Calculated properties

## orthorhombic Al4 As3 Ga2 Sb3 [Pmm2, orthorhombic]
PET-OMAD-S+D3(BJ) (machine-learned potential) results
Hill shear modulus: 31.04 GPa
Young's modulus (Voigt–Reuss–Hill average): 79.72 GPa
Poisson's ratio νH in the Hill approximation: 0.284
empirically estimated Vickers hardness: 4.687 GPa
polycrystalline longitudinal sound velocity: 4.714 km s⁻¹
shear sound speed (polycrystalline): 2.588 km s⁻¹

## trigonal S6 Sn1 Ta1 Zr1 [P3m1, trigonal]
rVV10 results
mean atomic volume: 22.2 A^3/atom

## AlB2 [P6/mmm]
DFT (LDA) results
remark: doubtful: it includes the strain energy of another functional's geometry
formation energy from the elements: -0.08 eV per atom
experiment: formation enthalpy = -16 kcal/mol (298 K)

## LaRhGa5 [P4/mmm]
MS1 results
formation energy from the elements: -0.62 eV per atom

## tetragonal Ge1 S4 Tl2 Zn1 [I-42m, tetragonal]
DFT-PBEsol results
remark: without LO-TO splitting
highest-frequency Γ mode without LO–TO splitting: 382 1/cm

## rhombohedral F6 Lu1 Rh1 [R-3, rhombohedral]
r2SCAN+SOC results
formation energy from the elements: -3.05 eV per atom

## hexagonal Ru7 Ta1 [P-6m2, hexagonal]
SevenNet-0 (machine-learned potential) results
bulk modulus: 279 GPa

## tetragonal La1 Ru3 Ta2 [P4/mmm, tetragonal]
DFT-PBEsol results
density of states within about 0.4 eV of the Fermi energy: 0.612 states/eV per atom
highest zone-center phonon frequency of the computed cell: 219.3 1/cm

## monoclinic Ag2 In1 Zr1 [P2/m, monoclinic]
vdW-DF results
mean atomic volume: 21.8 A^3/atom

## ZrTiGe [P-62m]
TPSS results
density of states within about 0.2 eV of the Fermi energy: 0.604 states/eV per atom

## Au2HgSiTe4 [I-42m]
r2SCAN+D4 results
formation energy from the elements: -0.05 eV per atom

## trigonal Pd1 Se1 Te1 [P3m1, trigonal]
r2SCAN+SOC results
density of states within about 0.2 eV of the Fermi energy: 0.411 states/eV per atom
Fermi-surface average of vF: 5.614 10⁵ m/s

## Pd2AuAl [P4/mmm]
PET-OMAD-S (machine-learned potential) results
mean atomic volume: 14.8 A^3/atom

## tetragonal Ba1 Ca4 Zn1 [P4/mmm, tetragonal]
r2SCAN+SOC results
mean atomic volume: 39.5 A^3/atom

## orthorhombic C1 N2 Ta2 Ti1 [Ama2, orthorhombic]
DFT-PBEsol results
bulk modulus: 280 GPa

## GdTaO4 [P2/c], -1% biaxial strain in the (001) plane
r2SCAN0 results
mean atomic volume: 12.3 A^3/atom
experiment: unstrained GdTaO4 (P2/c): volume = 12.61 Å³/atom (diffraction)

## cubic F6 Pb1 Ti1 [Fm-3m, cubic], uniaxially strained by -1.5% along [001]
MACE-MPA-0+D3(BJ) (machine-learned potential) results
energy relative to the unstrained structure: 1.954 meV per atom
stress along the uniaxial loading direction (positive for tension): -2.089 GPa

## orthorhombic Mg1 Ni1 Pt2 [Cmmm, orthorhombic], +6.75% shear deformation between [010] and [100]
r2SCAN+SOC results
density of states within about 0.2 eV of the Fermi energy: 0.652 states/eV per atom
largest atomic spin magnetic moment: 0.821 μ_B
magnitude of the largest atomic orbital magnetic moment: 0.036 μ_B

## orthorhombic C1 Hf3 N3 Ta1 [Immm, orthorhombic]
SCAN+rVV10 results
density of states within about 0.2 eV of the Fermi energy: 0.272 states/eV per atom

## Hg3ZnSeTe3 [Pmm2], +1.6% biaxial strain in the (001) plane
DFT-HSE06 results
calculated smallest direct gap: 0.289 eV

## tetragonal tungsten phosphide [I41md, tetragonal]
optB88-vdW results
formation energy from the elements: -0.32 eV per atom

## Cd4SSeTe2 [R-3m], at 1.5 GPa
DFT-PBEsol results
remark: without LO-TO splitting
highest-frequency Γ mode without LO–TO splitting: 201 1/cm

## Cu2Pb3GeAs6 [P1]
BEEF-vdW results
density of states within about 0.4 eV of the Fermi energy: 0.243 states/eV per atom

## rhombohedral strontium hafnate [R-3, rhombohedral], (0001) biaxial strain, ε∥ = +2%, ε⊥ = 0
v2-sregTM results
calculated smallest direct gap: 4.356 eV
experiment: SrHfO3 (Pnma): band gap = 6.1 eV (film, spectroscopic ellipsometry)

## tetragonal Pt2 Rh1 Y1 Zr2 [I4mm, tetragonal]
vdW-DF2 results
mean atomic volume: 21.0 A^3/atom

## orthorhombic Mo1 P4 Ta1 V2 [Pmm2, orthorhombic]
DFT-r2SCAN results
crystal density: 7.348 g/cm³
mean nearest-neighbor separation: 2.426 Å
cell parameter a: 3.187 Å
cell length b: 3.214 Å
c-axis lattice parameter: 11.09 Å
average V-site bond length (6 nearest neighbors): 2.410 Å

## Cd4SSe3 [Pm], +1.6% biaxial strain in the (001) plane, other dimensions held
DFT-HSE06 results
calculated energy gap: 1.53 eV

## orthorhombic Ti1 Zn4 Zr1 [Pmmm, orthorhombic]
SevenNet-l3i5 (machine-learned potential) results
Hill shear modulus: 33.70 GPa
Young's modulus (Voigt–Reuss–Hill average): 92.33 GPa
Poisson's ratio νH in the Hill approximation: 0.370
polycrystalline longitudinal sound velocity: 4.908 km s⁻¹
shear sound speed (polycrystalline): 2.231 km s⁻¹
ΘD (elastic): 294.9 K

## tetragonal Ca1 O2 Sr1 [P4/mmm, tetragonal]
GW (G0W0 from r2SCAN) results
calculated energy gap: 5.61 eV

## Mo2N [R-3m]
DFT-PBEsol results
remark: without LO-TO splitting
highest-frequency Γ mode without LO–TO splitting: 635 1/cm

## tetragonal Ba1 Ca1 Mo2 O8 [I-4, tetragonal]
vdW-DF2 results
bulk modulus: 65 GPa

## tetragonal In2 S2 Te1 [I41md, tetragonal]
DFT-HSE06 results
mean atomic volume: 32.6 A^3/atom